DFT results

Calculations on corundum-type Mn2O3 (space group R-3c) with HSE06 yield a calculated bandgap energy of 0.0 eV. In experiments on Mn2O3 (ζ, perovskite, P-1), the band gap is 0.45 eV (direct).
Calculations on CrAu$_4$ intermetallic (space group No. 12) ((001) plane strained biaxially by +1.5%) with HSE06 yield a calculated bandgap energy of 0.0 eV.
With HSE06, we obtain for cubic barium disilicide ((111)-plane biaxial strain: +2%, cell clamped out of plane) (remark: without LO-TO splitting) a highest-frequency Γ mode without LO–TO splitting of 348 cm^-1. Experiment gives BaSi2 (orthorhombic, Pnma) a highest zone-centre phonon of 486 cm⁻¹ (film, Raman microscopy).
Calculations on SrCaTi2SnO8 (space group Cm) with SCAN0 yield a calculated bandgap energy of 5.7 eV.
Calculations on VWIrAu intermetallic (space group No. 47) with HSE06 (remark: without LO-TO splitting) yield a highest-frequency Γ mode without LO–TO splitting of 238 cm^-1.
Calculations on cesium copper fluoride (Cs$_3$CuF$_6$) (space group No. 2) (under an applied pressure of 2 GPa) with PBEsol yield a maximum local spin moment of 1.115 μ_B.
With LDA, we obtain for tetragonal dichromium boride an E$_{form}$ of -0.4 eV atom⁻¹.
With HSE06, we obtain for tantalum tungsten molybdenum nitride (TaWMo$_2$N$_4$) (space group No. 164) (under an applied pressure of 6 GPa) an average DOS within approximately ±0.2 eV of the Fermi level of 0.268 states/eV per atom.
With HSE06, we obtain for potassium rhodium selenide (KRhSe$_2$) (space group No. 166) a bulk modulus B$_0$ of 59 GPa.
With PBEsol, we obtain for LuCu$_4$Au intermetallic (space group No. 216) a volume of 14 Å^3/atom.
With PBEsol, we obtain for Ir$_2$PdZn$_3$ intermetallic (space group No. 65) an average DOS within approximately ±0.2 eV of the Fermi level of 0.460 states/eV per atom.
Calculations on SrCoO6Br (space group P312) (+1% uniaxial strain along [0001]) with PBEsol yield a minimum optical phonon frequency ω$_{min}$ at the Γ point (imaginary modes negative) of 120.3 cm^-1.